r2SCAN+rVV10 predicts that trigonal In2UO6 [P321] has a calculated band-gap energy of 2.16 eV.

HSE06 hybrid DFT gives monoclinic Pd3TiO5 [P2/m] a calculated band-gap energy of 1.02 eV.

r2SCAN+U predicts that tetragonal InV2O4 [I41/amd] has a calculated band-gap energy of 0.16 eV.

HSE06 hybrid DFT gives monoclinic KCu2H3S2O10 [C2/m] a calculated band-gap energy of 4.17 eV.

r2SCAN meta-GGA gives cubic ScMoF6 [Fm-3m] a calculated band-gap energy of 2.44 eV.

Measurements on Al2SiO5 (Pnma) find a band gap of 9.1 eV (single crystal, XPS valence edge plus core-level electron energy loss onset). HSE06 hybrid DFT gives monoclinic Al2SiO5 [C2/m] a calculated band-gap energy of 6.67 eV.

In experiments on GaAlO3 (alloy, R-3c), the band gap is 6.45 eV (film, XPS energy-loss onset). r2SCANh gives rhombohedral GaAlO3 [R32] a calculated band-gap energy of 5.94 eV.

r2SCAN meta-GGA predicts that monoclinic Ta4Si [P21/m] has a calculated band-gap energy of 0.00 eV.

r2SCAN+rVV10 predicts that FeAlSb [P3m1] has a calculated band-gap energy of 0.00 eV.

r2SCAN meta-GGA predicts that Zr3Fe3BeSi2 [P-62m] has a calculated band-gap energy of 0.00 eV.

Experimentally, ZnAl2Se4 (I-4) has a band gap of 3.52 eV (13 K, optical energy gap). HSE06 hybrid DFT gives spinel zinc aluminum selenide a calculated band-gap energy of 2.50 eV.

In experiments on P3N5 (amorphous), the optical gap is 5.1 eV (film, approximate value). r2SCAN meta-GGA predicts that monoclinic phosphorus(V) nitride [P21/c] has a calculated band-gap energy of 3.18 eV.

r2SCAN meta-GGA gives monoclinic BaIrO4 [Pm] a calculated band-gap energy of 0.31 eV.

HSE06 hybrid DFT predicts that Li6SbN [Cmme] has a calculated band-gap energy of 0.46 eV.

r2SCAN meta-GGA gives cubic Ba3Zn3N4 [I-43m] a calculated band-gap energy of 0.66 eV.

r2SCAN+rVV10 predicts that hexagonal LaPtPO [P63/mmc] has a calculated band-gap energy of 0.00 eV.

r2SCAN+rVV10 gives tetragonal LaHfSbO5 [P42mc] (NM calculation) a calculated band-gap energy of 1.79 eV.

r2SCAN meta-GGA predicts that monoclinic Sr3MgGeP4 [P21/c] has a calculated band-gap energy of 0.89 eV.

r2SCAN+rVV10 predicts that monoclinic Bi2IrO7 [Pc] has a calculated band-gap energy of 0.23 eV.

r2SCAN meta-GGA gives tetragonal Li5BiO [P4/mmm] a calculated band-gap energy of 0.00 eV.

r2SCAN+rVV10 gives NiGaAlS4 [Imma] a calculated band-gap energy of 1.00 eV.

HSE06 hybrid DFT gives cubic NaAl22As13Te14 [F-43m] a calculated band-gap energy of 1.86 eV.

HSE06 hybrid DFT gives monoclinic Y2Be2ZrO7 [C2/c] a calculated band-gap energy of 4.78 eV.

Experiment gives BaZrS3 (Pnma) a band gap of 1.92 eV (single crystal, 295 K, band-to-band photoluminescence). DD-RSH-CAM with spin-orbit coupling gives perovskite barium zirconium trisulfide a calculated band-gap energy of 1.94 eV.